DFT results

## alpha-TeO2 (P41212), +2% uniaxial strain along [001]
LAK results
volume: 15.6 Å³ per atom
expt.: unstrained TeO2 (P41212): volume 14.66 Å³/atom (diffraction)

## In2Ga3As2Bi3 (Imm2), +1.5% biaxial strain in the (001) plane
r2SCAN results
volume: 31.0 Å³ per atom

## Ag2UF8 (I4/mmm)
r2SCAN results
volume: 16.0 Å³ per atom

## zirconium tantalum aluminum carbide (Zr₃TaAl₂C₂) (P3̄m1)
vdW-DF2 results
volume: 17.4 Å³ per atom

## LaErNi₄Ga₂ intermetallic (P6̄m2)
PBEsol results
volume: 16.8 Å³ per atom

## MgRhF6 (P3)
SevenNet-0 (machine-learned potential) results
volume: 13.7 Å³ per atom

## Ca6SO2Br6 (P-31m)
rVV10 results
volume: 25.0 Å³ per atom

## Ti₃B₂O (Immm)
PBEsol results
volume: 10.5 Å³ per atom

## La₂Pt₈NiPd intermetallic (P6/mmm), biaxially strained by +2% in the (101̄0) plane
r2SCAN results
volume: 18.5 Å³ per atom

## Nb3Pt4 (I4/mmm)
SG4 results
volume: 16.2 Å³ per atom

## CeRhIn (P-62m), -0.75% biaxial strain in the (0001) plane
r2SCAN results
volume: 21.7 Å³ per atom

## AuSbTe (C2/c)
PBEsol results
remark: doubtful: it relaxed to a cell whose proportions differ from the given one's by over 8%
volume: 25.8 Å³ per atom

## cesium silver thallium selenide (CsAg₂TlSe₂) (P3̄m1)
PET-OMat-S (machine-learned potential) results
volume: 30.3 Å³ per atom

## RuIr₄Ni intermetallic (Amm2)
PBEsol results
volume: 13.5 Å³ per atom

## platinum boride (PtB) (I4₁/amd)
HISS results
volume: 10.6 Å³ per atom
expt.: PtB (P63/mmc): volume 9.91 Å³/atom (diffraction)

## beta-W
GFN1-xTB (tight binding) results
volume: 17.7 Å³ per atom
expt.: volume 16.42 Å³/atom (diffraction)

## BaAu₂AlSn intermetallic (P4/nmm), pressure: 1.5 GPa
r2SCAN results
volume: 24.0 Å³ per atom

## barium strontium lutetium oxide (Ba₂SrLu₄O₉) (R32), pressure: 20 GPa
PET-OMat-S (machine-learned potential) results
volume: 14.0 Å³ per atom

## PuFe2Si2 (I4/mmm)
MACE-MPA-0 (machine-learned potential) results
remark: not the ground state
volume: 15.3 Å³ per atom

## cadmium magnesium sulfide (CdMg₅S₆) (P3m1)
HSE06 results
volume: 23.1 Å³ per atom

## NaClF (I4/mmm), biaxially strained by +1.6% in the (110) plane
PET-MAD-S 1.6 (machine-learned potential) results
volume: 17.4 Å³ per atom

## Y4Hf3 (I4/mmm), +3% biaxial strain in the (001) plane
PBEsol results
volume: 26.8 Å³ per atom

## Fe₂AsI (R3m), pressure: 3 GPa
rev-vdW-DF2 results
volume: 18.9 Å³ per atom

## lutetium iron silicide (LuFeSi) (P6̄2m)
HSE06 results
remark: doubtful: the cell isn't fully relaxed
volume: 17.6 Å³ per atom